Calculated properties

1. Bi$_2$CaZn$_2$ (space group P$\bar{3}$m1, No. 164): PET-OMAD-S (machine-learned potential) (remark: doubtful: the cell is unstable against strain in DFT) C$_{11}$ 67.70 GPa, C$_{12}$ 30.77 GPa, C$_{13}$ 28.22 GPa, C$_{33}$ 60.70 GPa, C$_{44}$ -11.85 GPa
2. GePt$_2$SbSr (space group P4/nmm, No. 129): r2SCAN+SOC density of states within about 0.2 eV of the Fermi energy 0.440 states/eV per atom
3. MnO$_4$Se (space group Cmcm, No. 63), -2.25% biaxial strain in the (001) plane: HSE06 net magnetic moment μ 0.83 μB/atom
4. alpha-ThSi2-type CaSi$_2$: PBEsol atomic volume 20.0 Å³/atom; vs experiment: CaSi2 (P-3m1): volume 22.25 Å³/atom (diffraction)
5. 1T-NbSe$_2$: PBEsol+DMFT largest screened d-shell local moment in the paramagnetic phase 0.168 μ_B, max. instantaneous d moment 1.707 μ_B, effective mass enhancement 1.121
6. CFI$_3$ (space group Pnma, No. 62), at 1.5 GPa: r2SCAN+rVV10 atomic volume 28.2 Å³/atom
7. Co$_8$Fe (space group I4/mmm, No. 139), +1% uniaxial strain along [110]: HSE06 density of states within about 0.2 eV of the Fermi energy 0.268 states/eV per atom, spin polarization ratio near the Fermi energy -28.21 %, largest local magnetic moment (spin contribution) 3.271 μ_B
8. NaO$_5$PTi (space group C2/c, No. 15): PBEsol atomic volume 11.3 Å³/atom
9. Hf$_2$RhV$_3$ (space group R$\bar{3}$m, No. 166), +0.5% biaxial strain in the (0001) plane: OFR2 density of states within about 0.2 eV of the Fermi energy 0.597 states/eV per atom
10. Au$_5$HfY$_4$ (space group P4/mmm, No. 123): TASK (remark: doubtful) density of states within about 0.2 eV of the Fermi energy 0.581 states/eV per atom
11. AsCoO$_4$ (space group P2/m, No. 10): rev-vdW-DF2 atomic volume 10.6 Å³/atom
12. Au$_3$CuIr$_4$Ni$_2$Pt$_6$ (space group P1, No. 1): r²SCAN atomic volume 14.7 Å³/atom